DFT results

[r²SCAN] full-Heusler Ni2TiSn (remark: metallic, and in good metals electrons carry most of the heat): B/G ratio = 3.74, compressional wave velocity = 5.27 km/s, S-wave velocity VS = 2.34 km/s, average acoustic velocity = 2.64 km/s, Debye temperature θD = 326 K, minimum phonon thermal conductivity = 0.96 W/(m K) [expt.: Debye temperature = 290 K (calorimetric, low-temperature specific heat)]
[r²SCAN] Sr2Mg3In intermetallic (R-3m) (remark: metallic, and in good metals electrons carry most of the heat): B/G ratio = 1.46, compressional wave velocity = 4.20 km/s, S-wave velocity VS = 2.51 km/s, average acoustic velocity = 2.78 km/s, Debye temperature θD = 266 K, minimum phonon thermal conductivity = 0.53 W/(m K)
[r²SCAN+rVV10] Sn4SI6 (C2/m): B/G ratio = 2.02, compressional wave velocity = 2.51 km/s, S-wave velocity VS = 1.37 km/s, average acoustic velocity = 1.53 km/s, Debye temperature θD = 138 K, minimum phonon thermal conductivity = 0.27 W/(m K)
[r²SCAN] LaY2ZrN4 (lanthanum yttrium zirconium nitride) (P2/m) (remark: metallic, and in good metals electrons carry most of the heat): B/G ratio = 1.50, compressional wave velocity = 7.17 km/s, S-wave velocity VS = 4.26 km/s, average acoustic velocity = 4.72 km/s, Debye temperature θD = 572 K, minimum phonon thermal conductivity = 1.4 W/(m K)
[r²SCAN+rVV10] C10H6Ag2N10O6 (C2/c): B/G ratio = 3.43, compressional wave velocity = 3.77 km/s, S-wave velocity VS = 1.73 km/s, average acoustic velocity = 1.95 km/s, Debye temperature θD = 261 K, minimum phonon thermal conductivity = 0.82 W/(m K)
[r²SCAN] V4MnSi3 (I4/mcm) (remark: metallic, and in good metals electrons carry most of the heat): B/G ratio = 1.51, compressional wave velocity = 7.94 km/s, S-wave velocity VS = 4.71 km/s, average acoustic velocity = 5.21 km/s, Debye temperature θD = 666 K, minimum phonon thermal conductivity = 1.8 W/(m K)
[r²SCAN] Y2Pt4In3Si (yttrium platinum indium silicide) (P-4m2) (remark: metallic, and in good metals electrons carry most of the heat): B/G ratio = 4.72, compressional wave velocity = 3.82 km/s, S-wave velocity VS = 1.55 km/s, average acoustic velocity = 1.76 km/s, Debye temperature θD = 191 K, minimum phonon thermal conductivity = 0.51 W/(m K)
[r²SCAN+rVV10] SrSn3Se4 (strontium tin selenide) (Pm): B/G ratio = 1.70, compressional wave velocity = 3.23 km/s, S-wave velocity VS = 1.86 km/s, average acoustic velocity = 2.06 km/s, Debye temperature θD = 203 K, minimum phonon thermal conductivity = 0.42 W/(m K)
[r²SCAN] Ca2InGaN2 (P4mm) (remark: metallic, and in good metals electrons carry most of the heat): B/G ratio = 1.49, compressional wave velocity = 5.66 km/s, S-wave velocity VS = 3.37 km/s, average acoustic velocity = 3.73 km/s, Debye temperature θD = 432 K, minimum phonon thermal conductivity = 1.0 W/(m K)
[r²SCAN+rVV10] C14H16MnN2O6 (P21/c): B/G ratio = 2.84, compressional wave velocity = 4.17 km/s, S-wave velocity VS = 2.04 km/s, average acoustic velocity = 2.30 km/s, Debye temperature θD = 327 K, minimum phonon thermal conductivity = 1.0 W/(m K)
[r²SCAN] RhV4S8 (P-1): B/G ratio = 1.51, compressional wave velocity = 5.74 km/s, S-wave velocity VS = 3.40 km/s, average acoustic velocity = 3.77 km/s, Debye temperature θD = 436 K, minimum phonon thermal conductivity = 1.1 W/(m K)
[r²SCAN+U] NbVO4 (niobium vanadium oxide) (C2/m): B/G ratio = 2.86, compressional wave velocity = 7.62 km/s, S-wave velocity VS = 3.72 km/s, average acoustic velocity = 4.18 km/s, Debye temperature θD = 532 K, minimum phonon thermal conductivity = 1.5 W/(m K)
[r²SCAN+rVV10] Y7FeI12 (yttrium iron iodide) (R-3): B/G ratio = 1.52, compressional wave velocity = 2.85 km/s, S-wave velocity VS = 1.69 km/s, average acoustic velocity = 1.87 km/s, Debye temperature θD = 168 K, minimum phonon thermal conductivity = 0.32 W/(m K)
[r²SCAN+rVV10] AgAlCl4 (silver aluminum chloride) (I-4): B/G ratio = 4.14, compressional wave velocity = 2.47 km/s, S-wave velocity VS = 1.05 km/s, average acoustic velocity = 1.19 km/s, Debye temperature θD = 119 K, minimum phonon thermal conductivity = 0.29 W/(m K)
[r²SCAN+rVV10] Ba3YSb3 (barium yttrium antimonide) (C2/c): B/G ratio = 1.70, compressional wave velocity = 3.44 km/s, S-wave velocity VS = 1.97 km/s, average acoustic velocity = 2.19 km/s, Debye temperature θD = 193 K, minimum phonon thermal conductivity = 0.36 W/(m K)
[r²SCAN+rVV10] Cs2AgBiCl6 double perovskite: B/G ratio = 2.67, compressional wave velocity = 3.32 km/s, S-wave velocity VS = 1.66 km/s, average acoustic velocity = 1.86 km/s, Debye temperature θD = 177 K, minimum phonon thermal conductivity = 0.38 W/(m K)
[r²SCAN] Y2TaPt4Si3 (yttrium tantalum platinum silicide) (P-4m2) (remark: metallic, and in good metals electrons carry most of the heat): B/G ratio = 3.67, compressional wave velocity = 4.53 km/s, S-wave velocity VS = 2.03 km/s, average acoustic velocity = 2.29 km/s, Debye temperature θD = 260 K, minimum phonon thermal conductivity = 0.70 W/(m K)
[r²SCAN] Sc5Si2Se2 (Cmce) (remark: metallic, and in good metals electrons carry most of the heat): B/G ratio = 1.66, compressional wave velocity = 6.12 km/s, S-wave velocity VS = 3.54 km/s, average acoustic velocity = 3.93 km/s, Debye temperature θD = 436 K, minimum phonon thermal conductivity = 1.0 W/(m K)
[r²SCAN] Y6CSe2S3 (C2/m) (remark: metallic, and in good metals electrons carry most of the heat): B/G ratio = 1.54, compressional wave velocity = 5.60 km/s, S-wave velocity VS = 3.30 km/s, average acoustic velocity = 3.66 km/s, Debye temperature θD = 391 K, minimum phonon thermal conductivity = 0.88 W/(m K)
[r²SCAN] Rh(SO4)F (P-1): B/G ratio = 1.65, compressional wave velocity = 5.26 km/s, S-wave velocity VS = 3.04 km/s, average acoustic velocity = 3.38 km/s, Debye temperature θD = 443 K, minimum phonon thermal conductivity = 1.2 W/(m K)
[r²SCAN] Ca2AgSi3 (Fddd) (remark: metallic, and in good metals electrons carry most of the heat): B/G ratio = 1.39, compressional wave velocity = 6.15 km/s, S-wave velocity VS = 3.73 km/s, average acoustic velocity = 4.12 km/s, Debye temperature θD = 441 K, minimum phonon thermal conductivity = 0.98 W/(m K)
[r²SCAN] ZrCoIrIn (F-43m) (remark: metallic, and in good metals electrons carry most of the heat): B/G ratio = 2.34, compressional wave velocity = 4.88 km/s, S-wave velocity VS = 2.55 km/s, average acoustic velocity = 2.85 km/s, Debye temperature θD = 333 K, minimum phonon thermal conductivity = 0.85 W/(m K)
[r²SCAN] Ba2Pt4ZnGa3 intermetallic (P-4m2) (remark: metallic, and in good metals electrons carry most of the heat): B/G ratio = 5.07, compressional wave velocity = 3.33 km/s, S-wave velocity VS = 1.31 km/s, average acoustic velocity = 1.49 km/s, Debye temperature θD = 161 K, minimum phonon thermal conductivity = 0.44 W/(m K)
[r²SCAN+U] CaV5O7 (P21/m): B/G ratio = 2.17, compressional wave velocity = 7.64 km/s, S-wave velocity VS = 4.08 km/s, average acoustic velocity = 4.56 km/s, Debye temperature θD = 622 K, minimum phonon thermal conductivity = 1.8 W/(m K)